Crystal, Space group, Case, Theory, Remark, Result, experimental value
lithium thiophosphate, I-42m, at p = 5 GPa, GW (G₀W₀@PBE), -, theoretical Eg^dir 4.431 eV, -
face-centered cubic palladium, -, -, DFT (PBEsol), -, volume 14.6 A^3/atom, volume 14.71 Å³/atom (diffraction)
RuCuAl2, Amm2, -, PET-OMat-S (machine-learned potential), -, ΔEf -0.50 eV/atom, -
BiSb7Te12, R3m, (0001)-plane biaxial strain: +2%, PBE+D3(BJ), -, E_strain 5.269 meV per atom; average in-plane stress (σxx + σyy)/2 (tensile > 0) 1.311 GPa, -
GaInAlN3, Imm2, -, PET-OMat-S (machine-learned potential), -, lowest optical-branch frequency at the BZ center (negative for an imaginary mode) -149.4 cm^-1, -
BeCd3O4, I-42m, -, PET-OMat-S (machine-learned potential), -, lowest optical-branch frequency at the BZ center (negative for an imaginary mode) 80.47 cm^-1, -
ZrTi4Nb3N8, R3m, at p = 10 GPa, optB88-vdW, -, theoretical band-gap energy 0.00 eV, -
Cd4HgSe5, P3m1, P3m1 order with 10% unlike pairs, Stillinger-Weber (force field), -, energy relative to the P3m1 ordering with 20% unlike pairs -0.003 meV per atom, -
ordered Sn2.5Si0.5Pb2, R3m, -, DFT (PBE), -, volume 37.6 A^3/atom, -
KLuMn2F8, I422, -, PBE+U, -, a 5.713 Å; lattice constant c 10.58 Å, -
B1 zinc telluride, -, -, SevenNet-0 (machine-learned potential), -, volume 24.1 A^3/atom, ZnTe (F-43m): volume 28.22 Å³/atom (diffraction)
ordered PbSe0.6Te0.4, C2/m, (001)-plane biaxial strain: +1%, DFT (PBEsol), -, E_strain 1.698 meV per atom; average in-plane stress (σxx + σyy)/2 (tensile > 0) 0.905 GPa, -
Mg3SbH3, Pm-3m, -, DFT-LDA, without LO-TO splitting, highest phonon wavenumber at q = 0 (without LO–TO splitting) 577 cm^-1, -
ordered Ge0.75Si0.25, P3m1, (0001)-plane biaxial strain: -1.5%, PET-OMat-S (machine-learned potential), -, volume 22.3 A^3/atom, -
Ga2Al2B3As7, I-4m2, -, DFT (PBEsol), -, volume 18.6 A^3/atom, -
TaSnSe4, -, 2D sheet, DFT (PBE), -, a 3.685 Å; cell length b 6.813 Å; average nearest-neighbor distance ⟨dNN⟩ 2.633 Å; geometric thickness (center to center of the outermost atoms) 3.130 Å; smallest first-neighbour distance of selenium 2.595 Å; d_max from Se to its first coordination shell 2.816 Å, -
Ti2N2O, Cmc21, -, DFT-LDA, doubtful, mh* (harmonic average over directions) 1.880 mₑ, -
LaRh3B, Pm-3m, at 4 GPa, PET-OMat-S (machine-learned potential), -, longitudinal sound velocity vl (polycrystalline) 5.414 km s⁻¹; isotropic aggregate VS 2.854 km s⁻¹; θD from the mean sound velocity 382.7 K, -
Pr2CuO4, I4/mmm, -, PW91, -, net spin moment 0.49 μB/atom, -
ordered Mg0.75Zn0.25O, R-3m, -, HSE06 hybrid DFT, -, theoretical Eg^dir 4.910 eV, -
CaH12O6Br2, P321, "uniaxial [0001] strain of +1%, laterally clamped", HSE06@PBE, -, theoretical band-gap energy 5.50 eV, -
Cd4SSeTe2, Pm, "biaxially strained by +2.4% in the (001) plane, cell otherwise fixed", DFT (PBEsol), -, E_strain 9.815 meV per atom; average in-plane stress (σxx + σyy)/2 (tensile > 0) 2.265 GPa, -
Al4PAs2Sb, Pmm2, -, r2SCAN meta-GGA, -, mh* (harmonic average over directions) 0.351 mₑ; VRH shear modulus G 43.00 GPa; Young's modulus (Voigt–Reuss–Hill average) 107.9 GPa; Poisson's ratio from the Hill-averaged bulk and shear moduli 0.255; Vickers hardness HV from an empirical formula 6.492 GPa, -
Ba3ZrTi2O9, P4mm, "uniaxial [100] strain of +3%, laterally clamped", MACE-MPA-0 (machine-learned potential), -, E_strain 9.254 meV per atom; longitudinal stress in uniaxial tension (+) or compression (−) 6.741 GPa, -
HfNi2, Fd-3m, on the lattice of HfW2, MACE-MPA-0 (machine-learned potential), -, lowest optical-branch frequency at the BZ center (negative for an imaginary mode) -55.74 cm^-1, -
BaBiO2Cl, Cmcm, "+2% biaxial strain in the (001) plane, other dimensions held", DFT-LDA, -, average nearest-neighbor distance ⟨dNN⟩ 2.484 Å; smallest first-neighbour distance of oxygen 2.183 Å; d_max from O to its first coordination shell 2.183 Å, -
In2GaAlN4, Pc, -, DFT (PBEsol), -, a 5.718 Å; cell length b 6.685 Å; lattice constant c 5.717 Å; theoretical density 6.126 g/cm3; average nearest-neighbor distance ⟨dNN⟩ 1.974 Å; β angle of the conventional unit cell 108.5 °, -
AgCu2Al, R-3m, -, EAM (force field), -, volume 14.6 A^3/atom, -
HfTi2RuO8, Pm, -, HSE06 hybrid DFT, -, net spin moment 0.17 μB/atom, -
ordered Ta0.25Nb0.75N, P-6m2, under uniaxial strain of -0.75% in the [0001] direction, DFT (PBEsol), -, a 5.871 Å; lattice constant c 2.838 Å; theoretical density 10.11 g/cm3; average nearest-neighbor distance ⟨dNN⟩ 2.201 Å; smallest first-neighbour distance of nitrogen 2.195 Å; d_max from N to its first coordination shell 2.219 Å, -
diamond cubic tin, -, -, rSCAN, without LO-TO splitting, highest phonon wavenumber at q = 0 (without LO–TO splitting) 189 cm^-1, "Sn (diamond cubic (alpha-Sn), Fd-3m): highest zone-centre phonon 198 cm⁻¹ (film, 300 K, Raman spectroscopy)"
Mg4SSeTe2, Pm, -, DFT (PBEsol), -, theoretical density 3.385 g/cm3; average nearest-neighbor distance ⟨dNN⟩ 2.567 Å, -